{"compound": "Ir-Pt compound IrPt7", "space_group": "Cmmm, No. 65", "system": "-0.5% isotropic strain within the (001) plane", "method": "GGA-PBEsol", "mean atomic volume [Å^3/atom]": 14.9}
{"compound": "anti-CdI2-type disilver oxide", "method": "revPBE+D3(BJ)", "mean atomic volume [Å^3/atom]": 13.8, "lab value": "Ag2O (Pn-3m): volume 17.98 Å³/atom (diffraction)"}
{"compound": "Hg4SeTe2S", "space_group": "Aem2", "system": "-2.25% biaxial strain in the (001) plane", "method": "GGA-PBEsol", "mean atomic volume [Å^3/atom]": 30.3}
{"compound": "NaLiMn3O6 (sodium lithium manganese oxide)", "space_group": "C2, No. 5", "method": "GGA-PBEsol", "mean atomic volume [Å^3/atom]": 10.5}
{"compound": "TaSi (tantalum silicide)", "space_group": "Cmmm, No. 65", "method": "GGA-PBE", "mean atomic volume [Å^3/atom]": 15.8}
{"compound": "MgCo3O4 (magnesium cobalt oxide)", "space_group": "P3m1, No. 156", "method": "MACE-MPA-0 (machine-learned potential)", "remark": "not the ground state", "mean atomic volume [Å^3/atom]": 12.4}
{"compound": "ordered Si0.125Ge0.875", "space_group": "P3m1, No. 156", "method": "DFT-LDA", "mean atomic volume [Å^3/atom]": 21.8}
{"compound": "Rb2Co3HfF12 (rubidium cobalt hafnium fluoride)", "space_group": "R-3m, No. 166", "method": "PBE+U", "mean atomic volume [Å^3/atom]": 17.4}
{"compound": "Cd4Hg2SeS5", "space_group": "P3m1, No. 156", "method": "PET-OMAD-S+D3(BJ) (machine-learned potential)", "mean atomic volume [Å^3/atom]": 24.7}
{"compound": "BaSrTiSnO6", "space_group": "Pmmm, No. 47", "method": "rigid-ion Morse (force field)", "mean atomic volume [Å^3/atom]": 13.1}
{"compound": "Pt3Ni3Al2", "space_group": "Pmmm", "system": "+2.4% biaxial strain in the (001) plane", "method": "EAM (force field)", "mean atomic volume [Å^3/atom]": 13.6}
{"compound": "V-Pt compound V3Pt", "space_group": "Pm-3n, No. 223", "method": "GGA-PBE", "mean atomic volume [Å^3/atom]": 13.9, "lab value": "volume 13.89 Å³/atom (diffraction)"}
{"compound": "Cu-Sn-Au-Bi compound CuSn4AuBi4", "space_group": "C2, No. 5", "system": "+0.8% isotropic strain within the (001) plane", "method": "GGA-PBE", "mean atomic volume [Å^3/atom]": 28.2}
{"compound": "CuCd4As3 (copper cadmium arsenide)", "space_group": "P-6m2, No. 187", "system": "under an applied pressure of 6 GPa", "method": "GGA-PBEsol", "mean atomic volume [Å^3/atom]": 19.4}
{"compound": "Ca2In3As3", "space_group": "P4mm", "method": "r²SCAN", "mean atomic volume [Å^3/atom]": 24.3}
{"compound": "PtPd2NiSi4", "space_group": "Pm", "system": "-1.5% biaxial strain in the (001) plane", "method": "PET-OMat-S (machine-learned potential)", "mean atomic volume [Å^3/atom]": 14.2}
{"compound": "CdTeMoO6", "space_group": "P-421m", "system": "-1% biaxial strain in the (001) plane", "method": "PBE+D3(BJ)", "mean atomic volume [Å^3/atom]": 14.0, "lab value": "unstrained CdTeMoO6 (P-421m): volume 14.05 Å³/atom (diffraction)"}
{"compound": "ordered SnS0.2Se0.2Te0.6", "space_group": "I4mm, No. 107", "system": "+2% isotropic strain within the (110) plane", "method": "GGA-PBE", "mean atomic volume [Å^3/atom]": 32.0}
{"compound": "Ca3SbN", "space_group": "Pm-3m, No. 221", "system": "-1% uniaxial deformation along [110]", "method": "GGA-PBEsol", "mean atomic volume [Å^3/atom]": 22.0, "lab value": "unstrained Ca3SbN (Pm-3m): volume 22.87 Å³/atom (diffraction)"}
{"compound": "GeSi9C4", "space_group": "Cm", "system": "+1.5% biaxial strain in the (100) plane", "method": "GGA-PBEsol", "mean atomic volume [Å^3/atom]": 14.3}
{"compound": "CuAl2-type Ta2Ni", "method": "EAM (force field)", "mean atomic volume [Å^3/atom]": 15.4, "lab value": "volume 15.69 Å³/atom (diffraction)"}
{"compound": "PbCdGeS4", "space_group": "I-4, No. 82", "method": "PET-MAD-S 1.6 (machine-learned potential)", "mean atomic volume [Å^3/atom]": 28.4}
{"compound": "YCo4Si (yttrium cobalt silicide)", "space_group": "P-6m2, No. 187", "method": "MACE-MPA-0 (machine-learned potential)", "mean atomic volume [Å^3/atom]": 13.8}
{"compound": "Li4NCl", "space_group": "R-3m, No. 166", "system": "-2% isotropic strain within the (0001) plane", "method": "PET-OMAD-S (machine-learned potential)", "mean atomic volume [Å^3/atom]": 12.0}